Simulation summary

Cu2ZnSi0.5Sn0.5S4 in Pmn2_1, chemically disordered alloy / r²SCAN / energy of formation: -0.6 eV/atom
AgCo2Mg2Zn5 in P4/mbm / r²SCAN / energy of formation: 0.0 eV/atom
Nb9O25W in C2 / r2SCAN+U / energy of formation: -2.9 eV/atom
AgC2N3 in P3_121 / r2SCAN+rVV10 / energy of formation: 0.4 eV/atom
IrSeSi in P2_1/c / r²SCAN / energy of formation: -0.6 eV/atom
AgBS2 in R3c / r²SCAN / energy of formation: -0.4 eV/atom
ScxHf1−xRu (x = 0.233) in Pm-3m, chemically disordered alloy / r²SCAN / energy of formation: -0.8 eV/atom
FexCo1−xSn2 (x = 0.25) in I4/mcm, chemically disordered alloy / r²SCAN / energy of formation: 0.1 eV/atom
Ba2O7V2 in P-1 / r²SCAN / energy of formation: -3.0 eV/atom
InP1−xAsx (x = 0.889) in F-43m, chemically disordered alloy / r2SCAN+rVV10 / energy of formation: -0.4 eV/atom
Ba3S7Ta2 in Cmmm / r2SCAN+rVV10 / energy of formation: -1.8 eV/atom
RuSc2Y in P4/mmm / r²SCAN / energy of formation: -0.3 eV/atom
MnxHf1−xCoGe (x = 0.75) in Pnma, chemically disordered alloy / r²SCAN / energy of formation: -0.3 eV/atom
PbxMg1−xS (x = 0.491) in Fm-3m, chemically disordered alloy / r2SCAN+rVV10 / energy of formation: -1.1 eV/atom
cinnabar (HgS) in P3_221 / r2SCAN+rVV10 / energy of formation: -0.2 eV/atom; vs measured: formation enthalpy = -58.6 kJ/mol (red, 298 K)
RhTaTe4 in Pmn2_1 / r2SCAN+rVV10 / energy of formation: -0.5 eV/atom
ZrxW1−xS2 (x = 0.952) in P-3m1, chemically disordered alloy / r2SCAN+rVV10 / energy of formation: -1.7 eV/atom
Zn3V2O8 in Cmce / r²SCAN / energy of formation: -2.2 eV/atom
Pd1−xAlx (x = 0.254) in Fm-3m, chemically disordered alloy / r²SCAN / energy of formation: -0.6 eV/atom
CeSn3 in Pm-3m / r²SCAN / energy of formation: -0.5 eV/atom; vs measured: formation enthalpy = -234 kJ/mol (give or take 0.021, by direct calorimetry)
Bi2GeO5 in Cmc2_1 / r²SCAN / energy of formation: -1.5 eV/atom
Lu0.5Bi1.5Sn2O7 in Fd-3m, random alloy / r²SCAN (remark: The cell didn't keep the structure that is given, since the atoms of one kind of site moved 0.31 Å together, so its values are those of a distorted form) / energy of formation: -1.9 eV/atom
NiPdTe2 in Immm / r2SCAN+rVV10 / energy of formation: -0.2 eV/atom
MoxV1−xSi2 (x = 0.476) in P6_222, chemically disordered alloy / r²SCAN / energy of formation: -0.5 eV/atom